Simulation summary

According to PBEsol, beta-cristobalite silicon(IV) oxide (space group I-42d) (+1.6% equibiaxial strain in (001)) has a theoretical min. direct gap of 5.764 eV. Experimentally, unstrained SiO2 (P42/mnm) has an optical gap of 8.75 eV (single crystal, 290 K, optical absorption threshold). According to HSE06, SrBiAsO₆ (space group P312) (-2.4% equibiaxial strain in (0001)) (remark: without LO-TO splitting) has a highest Γ-point phonon frequency of 702 cm^-1.